In3AsSb2 (space group P3m1), neutral Sb-on-As antisite, 24-atom cell, from the pure elements
functional: PET-OMat-S (machine-learned potential)
E_f: 0.16 eV

rhombohedral LiScS2 (11-20) surface (space group R-3m), 3.7 Å film
functional: GGA-PBEsol
remark: doubtful: it includes the strain energy of another functional's geometry
surface energy γ: 0.71 J m⁻²

hexagonal tungsten disulfide (WS2) (space group P6_3/mmc), 2D slab, 2 layers
functional: DFT-LDA
ionisation energy: 5.50 eV
expt.: WS2 (R3m): ionisation energy = 5.74 eV (film, 1 layer)

orthorhombic ordered MoGe0.5Si1.5 (space group Amm2)
functional: GGA-PBEsol
ΔHf: -0.49 eV atom⁻¹

rhombohedral ScIn2GaO6 (space group R3), neutral In on the Sc site (InSc), 40-atom cell, from the pure elements
functional: GGA-PBEsol
E_f: 4.80 eV

rhombohedral In4GaP3Sb2 (space group R3m)
functional: PET-MAD-S 1.6 (machine-learned potential)
elastic stiffness coefficient c44: 24.36 GPa
Hill-averaged Poisson ratio: 0.296
Vickers hardness (empirical model): 3.839 GPa
speed of sound (longitudinal, polycrystalline): 4.146 km/s
transverse elastic wave velocity in the polycrystal: 2.231 km/s
elastic-constant Debye temperature TD: 243.8 K

monoclinic MgMnO2 (space group C2/m)
functional: r²SCAN
largest atomic spin magnetic moment: 4.483 μ_B

ordered SiAs0.5P0.5, 2D slab
functional: GGA-PBE
lattice parameter a: 3.609 Å
b: 20.99 Å
thickness d from the bottommost to the topmost atom: 4.761 Å

hexagonal NbAl (11-20) surface (space group P-6m2), 10.3 Å film
functional: rSCAN
workfunction: 3.89 eV

trigonal Ga2AlSb3 (11-20) surface (space group P3m1), 4.3 Å film
functional: PBEsol+D3(BJ)
remark: doubtful: it includes the strain energy of another functional's geometry
surface energy γ: 0.74 J m⁻²

rhombohedral Ta2Nb2C3 (space group R3m)
functional: GGA-PBEsol
elastic stiffness coefficient c33: 513.0 GPa
elastic stiffness coefficient c44: 122.5 GPa

Ca4ZnO5 (space group I4/m), (110) surface, 15.9 Å film
functional: GGA-PBE
mean NN distance: 2.238 Å
film thickness (nucleus to nucleus): 14.55 Å
shortest interatomic distance: 2.050 Å